LiNbO3-type TiMgO₃ [R3c]
functional: PET-OMAD-S+D3(BJ) (machine-learned potential)
stiffness matrix element C44: 78.36 GPa
Poisson's ratio ν_H in the Hill approximation: 0.296
longitudinal acoustic velocity (polycrystalline average): 8.518 km/s
transverse sound velocity v_t of the polycrystalline aggregate: 4.588 km/s
elastic-constant Debye temperature T_D: 709.7 K
observed: TiMgO3 (R-3): Debye temperature 687 K (from elastic constants, from the density and sound velocities measured by Liebermann); TiMgO3 (ilmenite structure, R-3): longitudinal speed of sound 8.38 km/s (polycrystal), transverse speed of sound 4.49 km/s (polycrystal)

InGa4P4Sb [R3m]
functional: GGA-PBEsol
stiffness matrix element C44: 34.51 GPa
Poisson's ratio ν_H in the Hill approximation: 0.265
empirical Vickers hardness estimate: 5.960 GPa
longitudinal acoustic velocity (polycrystalline average): 5.138 km/s
transverse sound velocity v_t of the polycrystalline aggregate: 2.906 km/s
elastic-constant Debye temperature T_D: 339.8 K

cubic CuAuScMg [F4̄3m]
functional: GGA-PBEsol
stiffness matrix element C44: 57.65 GPa
orientationally averaged unscreened plasma frequency: 5.730 eV
direction-averaged resistivity scaling figure of merit (ρ_0λ): 9.710 10⁻¹⁶ Ω m²
Poisson's ratio ν_H in the Hill approximation: 0.328
longitudinal acoustic velocity (polycrystalline average): 4.300 km/s
transverse sound velocity v_t of the polycrystalline aggregate: 2.175 km/s

LuH2I [R-3m]
functional: MACE-MPA-0+D3(BJ) (machine-learned potential)
stiffness matrix element C44: 13.44 GPa
Poisson's ratio ν_H in the Hill approximation: 0.219

tetragonal CdCuAgGeSe₄ [I4̄]
functional: GGA-PBEsol
stiffness matrix element C44: 26.87 GPa
Poisson's ratio ν_H in the Hill approximation: 0.359
longitudinal acoustic velocity (polycrystalline average): 3.869 km/s
transverse sound velocity v_t of the polycrystalline aggregate: 1.816 km/s
elastic-constant Debye temperature T_D: 210.7 K

cubic YAl₂Sr [Fm3̄m]
functional: GGA-PBEsol
stiffness matrix element C44: 54.15 GPa
orientationally averaged unscreened plasma frequency: 4.262 eV
direction-averaged resistivity scaling figure of merit (ρ_0λ): 14.93 10⁻¹⁶ Ω m²
Poisson's ratio ν_H in the Hill approximation: 0.240
longitudinal acoustic velocity (polycrystalline average): 4.872 km/s
transverse sound velocity v_t of the polycrystalline aggregate: 2.849 km/s

tetragonal Sr₃AsIBr₂ [P4/mmm]
functional: PET-MAD-S 1.6 (machine-learned potential)
stiffness matrix element C44: 16.80 GPa
Poisson's ratio ν_H in the Hill approximation: 0.218
longitudinal acoustic velocity (polycrystalline average): 3.893 km/s
transverse sound velocity v_t of the polycrystalline aggregate: 2.337 km/s
elastic-constant Debye temperature T_D: 231.8 K

tetragonal In₄YAs₅ [I4̄m2]
functional: PET-OMat-S (machine-learned potential)
stiffness matrix element C44: 6.93 GPa
Poisson's ratio ν_H in the Hill approximation: 0.382
longitudinal acoustic velocity (polycrystalline average): 3.582 km/s
transverse sound velocity v_t of the polycrystalline aggregate: 1.565 km/s
elastic-constant Debye temperature T_D: 168.2 K

rhombohedral AgCs₂I [R3m]
functional: MACE-MPA-0 (machine-learned potential)
stiffness matrix element C44: 4.53 GPa
Poisson's ratio ν_H in the Hill approximation: 0.291
longitudinal acoustic velocity (polycrystalline average): 1.804 km/s
transverse sound velocity v_t of the polycrystalline aggregate: 0.979 km/s
elastic-constant Debye temperature T_D: 83.51 K

chalcopyrite TlCuSe₂
functional: PET-OMAD-S (machine-learned potential)
stiffness matrix element C44: 26.81 GPa
highest Γ-point phonon frequency of the simulation cell: 201.0 cm⁻¹
Poisson's ratio ν_H in the Hill approximation: 0.352
longitudinal acoustic velocity (polycrystalline average): 3.352 km/s
transverse sound velocity v_t of the polycrystalline aggregate: 1.600 km/s
elastic-constant Debye temperature T_D: 183.0 K

rhombohedral AgGeP [R3m]
functional: PET-OMAD-S (machine-learned potential)
stiffness matrix element C44: 0.63 GPa
Poisson's ratio ν_H in the Hill approximation: 0.386

rhombohedral BiIrLiAsO₆ [R3]
functional: HSE06
stiffness matrix element C44: 33.19 GPa
highest Γ-point phonon frequency of the simulation cell: 690.5 cm⁻¹
Poisson's ratio ν_H in the Hill approximation: 0.292
longitudinal acoustic velocity (polycrystalline average): 4.636 km/s
transverse sound velocity v_t of the polycrystalline aggregate: 2.513 km/s
elastic-constant Debye temperature T_D: 362.1 K

rhombohedral Zn₃S₂Te [R3m]
functional: PET-OMAD-S (machine-learned potential)
stiffness matrix element C44: 22.21 GPa
Poisson's ratio ν_H in the Hill approximation: 0.312
longitudinal acoustic velocity (polycrystalline average): 4.496 km/s
transverse sound velocity v_t of the polycrystalline aggregate: 2.352 km/s
elastic-constant Debye temperature T_D: 279.5 K

rhombohedral CuCdBa₂ [R3m]
functional: MACE-MPA-0 (machine-learned potential)
stiffness matrix element C44: 3.37 GPa
Poisson's ratio ν_H in the Hill approximation: 0.277
longitudinal acoustic velocity (polycrystalline average): 1.927 km/s
transverse sound velocity v_t of the polycrystalline aggregate: 1.071 km/s
elastic-constant Debye temperature T_D: 101.8 K

PbP2Te4 [R-3m]
functional: rVV10
stiffness matrix element C44: 35.99 GPa
Poisson's ratio ν_H in the Hill approximation: 0.241

tetragonal ZnPt₂ScLa [I4̄m2]
functional: PET-OMAD-S (machine-learned potential)
stiffness matrix element C44: 11.12 GPa
Poisson's ratio ν_H in the Hill approximation: 0.445
longitudinal acoustic velocity (polycrystalline average): 3.394 km/s
transverse sound velocity v_t of the polycrystalline aggregate: 1.073 km/s
elastic-constant Debye temperature T_D: 133.2 K

InGa4NAs4 [R3m]
functional: PET-MAD-S 1.6 (machine-learned potential)
stiffness matrix element C44: 35.43 GPa
Poisson's ratio ν_H in the Hill approximation: 0.257
empirical Vickers hardness estimate: 6.310 GPa
longitudinal acoustic velocity (polycrystalline average): 4.802 km/s
transverse sound velocity v_t of the polycrystalline aggregate: 2.748 km/s
elastic-constant Debye temperature T_D: 328.3 K

trigonal Mg₂Na₂Si₂O₇ [P3̄1m]
functional: PET-OMAD-S (machine-learned potential)
stiffness matrix element C44: 43.49 GPa
Poisson's ratio ν_H in the Hill approximation: 0.270
longitudinal acoustic velocity (polycrystalline average): 7.946 km/s
transverse sound velocity v_t of the polycrystalline aggregate: 4.463 km/s
elastic-constant Debye temperature T_D: 669.8 K

tetragonal Zn₅SeTe₄ [I4̄]
functional: PET-OMAD-S (machine-learned potential)
stiffness matrix element C44: 31.65 GPa
Poisson's ratio ν_H in the Hill approximation: 0.299
longitudinal acoustic velocity (polycrystalline average): 3.787 km/s
transverse sound velocity v_t of the polycrystalline aggregate: 2.028 km/s
elastic-constant Debye temperature T_D: 225.4 K

tetragonal MgPb₃Se₄ [P4/mmm]
functional: GGA-PBEsol
stiffness matrix element C44: 17.03 GPa
Poisson's ratio ν_H in the Hill approximation: 0.270
longitudinal acoustic velocity (polycrystalline average): 3.535 km/s
transverse sound velocity v_t of the polycrystalline aggregate: 1.984 km/s
elastic-constant Debye temperature T_D: 219.8 K

rhombohedral Ga₃In₂N₃As₂ [R3m]
functional: MACE-MPA-0 (machine-learned potential)
stiffness matrix element C44: 20.97 GPa
Poisson's ratio ν_H in the Hill approximation: 0.372
empirical Vickers hardness estimate: 3.250 GPa
longitudinal acoustic velocity (polycrystalline average): 4.230 km/s
transverse sound velocity v_t of the polycrystalline aggregate: 1.912 km/s
elastic-constant Debye temperature T_D: 245.9 K

rhombohedral Y₂SbSe [R3̄m]
functional: PET-OMat-S (machine-learned potential)
stiffness matrix element C44: 52.82 GPa
Poisson's ratio ν_H in the Hill approximation: 0.284
longitudinal acoustic velocity (polycrystalline average): 4.406 km/s
transverse sound velocity v_t of the polycrystalline aggregate: 2.418 km/s
elastic-constant Debye temperature T_D: 267.7 K

tetragonal SrBa₄O₅ [I4/m]
functional: rigid-ion Morse (force field)
stiffness matrix element C44: 18.64 GPa
Poisson's ratio ν_H in the Hill approximation: 0.280
longitudinal acoustic velocity (polycrystalline average): 4.127 km/s
transverse sound velocity v_t of the polycrystalline aggregate: 2.283 km/s
elastic-constant Debye temperature T_D: 278.8 K

tetragonal IrCuSrGe₂ [I4̄m2]
functional: PET-OMat-S (machine-learned potential)
stiffness matrix element C44: 43.95 GPa
Poisson's ratio ν_H in the Hill approximation: 0.313
longitudinal acoustic velocity (polycrystalline average): 3.683 km/s
transverse sound velocity v_t of the polycrystalline aggregate: 1.923 km/s
elastic-constant Debye temperature T_D: 238.3 K

Ca2ScTaO6 [P4/mmm]
functional: MACE-MPA-0 (machine-learned potential)
stiffness matrix element C44: 69.47 GPa
Poisson's ratio ν_H in the Hill approximation: 0.271
longitudinal acoustic velocity (polycrystalline average): 7.317 km/s
transverse sound velocity v_t of the polycrystalline aggregate: 4.100 km/s
elastic-constant Debye temperature T_D: 574.6 K

tetragonal SnHg₂GeSb₄ [I4̄]
functional: SevenNet-0 (machine-learned potential)
stiffness matrix element C44: 9.10 GPa
Poisson's ratio ν_H in the Hill approximation: 0.408
longitudinal acoustic velocity (polycrystalline average): 2.668 km/s
transverse sound velocity v_t of the polycrystalline aggregate: 1.054 km/s
elastic-constant Debye temperature T_D: 108.8 K

tetragonal Ga₂AgSc [P4/mmm]
functional: MACE-MPA-0 (machine-learned potential)
stiffness matrix element C44: 45.64 GPa
Poisson's ratio ν_H in the Hill approximation: 0.294
longitudinal acoustic velocity (polycrystalline average): 4.330 km/s
transverse sound velocity v_t of the polycrystalline aggregate: 2.339 km/s
elastic-constant Debye temperature T_D: 296.4 K

tetragonal Au₂WNb₂ [I4/mmm]
functional: MACE-MPA-0 (machine-learned potential)
stiffness matrix element C44: 71.36 GPa
Poisson's ratio ν_H in the Hill approximation: 0.341
longitudinal acoustic velocity (polycrystalline average): 3.972 km/s
transverse sound velocity v_t of the polycrystalline aggregate: 1.950 km/s
elastic-constant Debye temperature T_D: 250.9 K

cubic ZnPtCoZr [F4̄3m]
functional: HSE06
stiffness matrix element C44: 80.18 GPa
max. atomic spin moment m_s: 1.718 μB
Poisson's ratio ν_H in the Hill approximation: 0.340
longitudinal acoustic velocity (polycrystalline average): 4.561 km/s
transverse sound velocity v_t of the polycrystalline aggregate: 2.247 km/s
elastic-constant Debye temperature T_D: 300.1 K

tetragonal V₂TiCN₂ [I4mm]
functional: PET-OMAD-S (machine-learned potential)
stiffness matrix element C44: 134.6 GPa
Poisson's ratio ν_H in the Hill approximation: 0.244
longitudinal acoustic velocity (polycrystalline average): 9.162 km/s
transverse sound velocity v_t of the polycrystalline aggregate: 5.329 km/s
elastic-constant Debye temperature T_D: 849.6 K

rhombohedral CdCaPH [R3̄m]
functional: SevenNet-l3i5 (machine-learned potential)
stiffness matrix element C44: 28.70 GPa
Poisson's ratio ν_H in the Hill approximation: 0.270
longitudinal acoustic velocity (polycrystalline average): 4.650 km/s
transverse sound velocity v_t of the polycrystalline aggregate: 2.612 km/s
elastic-constant Debye temperature T_D: 322.7 K

tetragonal Cu₂BaP₄ [I4/mmm]
functional: MACE-MPA-0 (machine-learned potential)
stiffness matrix element C44: 33.02 GPa
Poisson's ratio ν_H in the Hill approximation: 0.419
longitudinal acoustic velocity (polycrystalline average): 4.105 km/s
transverse sound velocity v_t of the polycrystalline aggregate: 1.529 km/s
elastic-constant Debye temperature T_D: 190.3 K